DFT results

- HgZn3S4 (Amm2): Stillinger-Weber (force field) bulk modulus 90 GPa
- (110) HfTiTaPd surface (P4mm), 11.4 Å film: MACE-MPA-0 (machine-learned potential) surface energy 1.72 J/m²
- TaSn₂SSe₅ (Cm), two-dimensional (2D) nanosheet, 1 layer: r²SCAN+D3(BJ)-ATM cleavage energy 0.25 J/m²
- AuIn8Bi2 (C2/m): PBEsol lowest optical phonon at the zone centre (negative if imaginary) 22.60 cm⁻¹
- (100) AgCuF₃ surface (Pnma), 11.1 Å film: HSE06 (remark: doubtful) electron affinity 4.73 eV
- Na₂ZnO₂ (P2₁/c), neutral Na monovacancy (VNa) (site 2 of 2), 40-atom cell: LDA (remark: doubtful: the moment doesn't fit the electron count, so bands are partly filled on this k-mesh) computed widest gap near the Fermi level 1.685 eV, computed gap between filled and empty levels 0.000 eV
- (001) LiCaBi surface (Pnma), 12.6 Å film: r²SCAN ionization energy 2.91 eV
- (10-10) Rh₂Pd₇ surface (P-31m), 8.2 Å film: PBEsol surface energy 2.22 J/m²
- CrB₂ (P6₃/mmc), neutral B self-interstitial (Bᵢ), 48-atom cell: r²SCAN density of states within about 0.4 eV of the Fermi level 0.306 states/eV per atom
- cubic Laves phase LaAl₂, substitutional In impurity at the Al site (InAl), 1 in 16: vdW-DF3-opt1 (remark: doubtful: it includes the strain energy of another functional's geometry) substitution energy 0.10 eV
- (001) Ba₂P surface (Fd-3m), 16.4 Å film: PBEsol computed band gap 0.00 eV
- Li2MnF5 (P-1), Cl substituting for F (next to 2 Li and 2 Mn), 1 in 20: r²SCAN net spin moment of the cell 0.000 μB, largest spin moment on one atom 3.399 μB
- (11-20) BaPdAg₂ surface (R-3m), 9.3 Å film: r²SCAN work function 3.34 eV
- RhGa₃ (P4₂/mnm): r²SCAN+SOC density of states within about 0.4 eV of the Fermi level 0.218 states/eV per atom
- ZrTiMoCu (F-43m), substitutional Mn impurity at the Ti site (MnTi), 1 in 8: optB86b-vdW (remark: doubtful: it includes the strain energy of another functional's geometry) substitution energy 1.13 eV
- Ca3Ga4Al2 (C2/m), neutral C interstitial, 27-atom cell: PBEsol density of states within about 0.4 eV of the Fermi level 0.398 states/eV per atom
- ScAlTa₂O₈ (P2/m), substitutional Zn impurity at the Al site (ZnAl), 1 in 4: PBEsol (remark: doubtful) net spin moment of the cell 0.193 μB, largest spin moment on one atom 0.010 μB
- (110) VRuIrGa surface (F-43m), 6.4 Å film: r²SCAN surface energy 2.10 J/m²
- InBiO2 (R-3m), Cd substituting for In, 1 in 7: PET-OMat-S (machine-learned potential) substitution energy 0.78 eV
- U₂PN₂ (P-3m1), substitutional As impurity at the P site (AsP), 1 in 6: PBEsol density of states within about 0.4 eV of the Fermi level 1.757 states/eV per atom, spin polarisation near the Fermi level 29.77 %, net spin moment of the cell 8.632 μB, largest spin moment on one atom 0.569 μB
- Ti₂Hf₂MoC₅ (R-3m), substitutional Zr impurity at the Hf site (ZrHf), 1 in 8: PBEsol density of states within about 0.4 eV of the Fermi level 0.251 states/eV per atom
- chalcopyrite CuAlS2 (I-42d), Zr substituting for Al, 1 in 10: HSE06 computed widest gap near the Fermi level 1.511 eV, computed gap between filled and empty levels 1.497 eV, net spin moment of the cell 1 μB, largest spin moment on one atom 0.564 μB; vs experimental value: undoped CuAlS2 (I-42d): band gap = 3.35 eV
- Nb3CN2 (Immm), (001) surface, 18.8 Å film: PBEsol surface energy 2.17 J/m²
- L21 ErCu₂In: r²SCAN density of states within about 0.4 eV of the Fermi level 0.986 states/eV per atom, spin polarisation near the Fermi level -66.28 %, largest spin moment on one atom 2.954 μB
- ZrTi₂Te₆ (P-31m), substitutional In impurity at the Ti site (InTi), 1 in 6: rev-vdW-DF2 substitution energy 2.28 eV
- Ni₃Zn₃Ga (R-3m), substitutional Si impurity at the Ga site (SiGa), 1 in 4: r²SCAN substitution energy -0.05 eV
- FrAgS (Cmcm): PET-MAD-S 1.6 (machine-learned potential) (remark: without LO-TO splitting) highest zone-center phonon 307 cm⁻¹
- ordered InAs₀.₂Sb₀.₈ (C2/m), neutral Sb monovacancy (VSb) (site 1 of 2), 30-atom cell: HSE06 density of states within about 0.4 eV of the Fermi level 0.427 states/eV per atom
- ordered Ta₂.₅Nb₀.₅In (I4/mmm): optB88-vdW volume 19.1 Å³ per atom
- HfNbTe₄ (P-3m1), neutral Hf-on-Nb antisite (HfNb), 24-atom cell: r²SCAN+D3(BJ) density of states within about 0.4 eV of the Fermi level 0.430 states/eV per atom
- (100) CsSbF₄ surface (C2), 11.3 Å film: r²SCAN computed smallest direct gap 4.909 eV
- AgCuAl₂S₄ (I-42m), substitutional Co impurity at the Al site (CoAl), 1 in 8: HSE06 computed widest gap near the Fermi level 2.067 eV, computed gap between filled and empty levels 0.000 eV, largest spin moment on one atom 2.552 μB